Calculated properties

r²SCAN gives Ti5In (Amm2) an electronic density of states near the Fermi level (within about 0.2 eV) of 1.101 states/eV per atom.

r2SCAN+SOC predicts that the (110) facet of In1 Li2 Mg1 (Fm-3m) (14.1 Å film) has an electronic density of states near the Fermi level (within about 0.2 eV) of 0.383 states/eV per atom.

MS-B86bl predicts that CrB-type NdPt has an electronic density of states near the Fermi level (within about 0.2 eV) of 0.834 states/eV per atom, an average electron speed at the Fermi level of 4.026 10⁵ m/s, a spin polarisation near the Fermi level of 31.54 % and a max. atomic spin moment m_s of 2.809 Bohr magnetons. When NdPt (Cmcm) is measured, the ordered moment is 2.34 μB (for Nd, give or take 0.2, at 4.2 K, by neutron diffraction, on a polycrystal).

HSE gives Nb3WC4 (R-3m) an electronic density of states near the Fermi level (within about 0.2 eV) of 0.301 states/eV per atom.

HSE12s gives a (100)-oriented film of Ge2 Pd7 Sc1 (about 8 Å thick (on the ordered crystal's own axes)) an electronic density of states near the Fermi level (within about 0.2 eV) of 0.302 states/eV per atom.

HSE gives the (110) facet of Fe2 La2 N1 P2 (C2/m) (3.5 Å film) an electronic density of states near the Fermi level (within about 0.2 eV) of 0.318 states/eV per atom.

r²SCAN predicts that Ta3IrRh2 (P4/mmm) has an electronic density of states near the Fermi level (within about 0.2 eV) of 0.741 states/eV per atom.

SOGGA predicts that the (100) surface of BaSr8Ca4 (I4/m) (14.8 Å film) has an electronic density of states near the Fermi level (within about 0.2 eV) of 1.395 states/eV per atom.

DFT-LDA gives the (11-20) facet of Fe1 Pd1 Te2 (P-3m1) (8.0 Å film) an electronic density of states near the Fermi level (within about 0.2 eV) of 1.435 states/eV per atom, a spin polarisation near the Fermi level of -12.28 % and a max. atomic spin moment m_s of 2.735 Bohr magnetons.

r²SCAN predicts that the (110) facet of Fe2 Mn4 Ni3 Pt1 (P4mm) (6.0 Å film) has an electronic density of states near the Fermi level (within about 0.2 eV) of 0.691 states/eV per atom, a spin polarisation near the Fermi level of -51.53 % and a max. atomic spin moment m_s of 4.011 Bohr magnetons.

HSE predicts that the (100) surface of YbAu2Si2 (I4/mmm) (6.4 Å film) (remark: doubtful) has an electronic density of states near the Fermi level (within about 0.2 eV) of 0.283 states/eV per atom.

HSE gives the (100) surface of SrMoNiP2 (I-4m2) (7.8 Å film) (remark: doubtful: a missing or small moment may come from starting with too little spin, or none) an electronic density of states near the Fermi level (within about 0.2 eV) of 0.331 states/eV per atom.

HSE gives the (110) facet of Ca1 Ir2 Zr1 (P4/mmm) (4.5 Å film) an electronic density of states near the Fermi level (within about 0.2 eV) of 0.355 states/eV per atom.

GGA-PBEsol predicts that the (100) facet of Si4 W3 (I4/mmm) (6.3 Å film) has an electronic density of states near the Fermi level (within about 0.2 eV) of 0.688 states/eV per atom.

GAM gives the (10-10) surface of D019 Fe3Ga (P63/mmc) (4.4 Å film) an electronic density of states near the Fermi level (within about 0.2 eV) of 0.709 states/eV per atom, a spin polarisation near the Fermi level of -49.72 % and a max. atomic spin moment m_s of 2.671 Bohr magnetons.

HSE predicts that a (110)-oriented film of Ag1 Au1 Ca1 Sr1 (about 8 Å thick, with Cu for the outermost Ag) has an electronic density of states near the Fermi level (within about 0.2 eV) of 0.554 states/eV per atom.